DFT results

BaSrRhGe in R3m | PET-MAD-S 1.6 (machine-learned potential) | atomic volume: 34.4 Å3/atom
Sr₃AsIBr₂ in P4/mmm | DFT (PBEsol) | atomic volume: 35.3 Å3/atom
Cs₂PdTe₂ in Immm | PET-OMAD-S (machine-learned potential) | atomic volume: 37.1 Å3/atom
In₂SnSTe₂ in P3m1 | DFT (PBEsol) | atomic volume: 27.3 Å3/atom
Ga3BN2P2 in P-4m2 | r2SCAN meta-GGA | atomic volume: 13.4 Å3/atom
BaSrAuSb in F4̄3m | DFT (PBEsol) | atomic volume: 31.4 Å3/atom
BaBiS₃ in Imma | HSE06 hybrid DFT | atomic volume: 27.9 Å3/atom
HfSnS₃Se in Cm | rev-vdW-DF2 | atomic volume: 23.4 Å3/atom
NiAu in P4/nmm, P = 2 GPa | r2SCAN meta-GGA | atomic volume: 13.9 Å3/atom
Be₂Cd₃STe₄ in Imm2, P = 2 GPa | r2SCAN meta-GGA | atomic volume: 26.5 Å3/atom
SrInAlGe₂ in P3m1 | r2SCAN+SOC | atomic volume: 25.0 Å3/atom
MgZnSeTe in I212121, at 8 GPa | PET-OMAD-S (machine-learned potential) | atomic volume: 23.9 Å3/atom
ScHfCu₂ in I4/mmm | vdW-DF3-opt2 | atomic volume: 16.5 Å3/atom
PdInSb in P3m1 | r2SCAN meta-GGA | atomic volume: 22.3 Å3/atom
NiAs-type TiSe, biaxial ε∥ = -2%, (112̄0) plane | rVV10 | atomic volume: 17.5 Å3/atom [experiment: unstrained TiSe (P63/mmc): volume 17.06 Å³/atom (diffraction)]
MoFe₄ in I4/m | MACE-MPA-0 (machine-learned potential) | atomic volume: 12.5 Å3/atom
SrSiO3 in Pm-3m, at 15 GPa | AFQMC | atomic volume: 9.2 Å3/atom [experiment: SrSiO3 (C2/c) at ambient pressure: volume 14.87 Å³/atom (293 K, diffraction)]
AuPd in Pmmn | AM05 | atomic volume: 15.7 Å3/atom
RbTaN₂ in R3̄m | SevenNet-0 (machine-learned potential) | atomic volume: 15.0 Å3/atom
Zn₂MgAl₂ in I4/mmm | MS-B86bl | atomic volume: 17.8 Å3/atom
TiO₂ in P2₁/c | PET-OMat-S+D3(BJ) (machine-learned potential) | atomic volume: 24.6 Å3/atom [experiment: TiO2 (P42/mnm): volume 10.41 Å³/atom (diffraction)]
MgCrCl₆ in R3̄ | HSEsol | atomic volume: 20.9 Å3/atom
KAg2PTe4 in I-42m | WC | atomic volume: 31.3 Å3/atom
YSc2AlN4 in R-3m, at 9 GPa | r2SCAN meta-GGA | atomic volume: 10.9 Å3/atom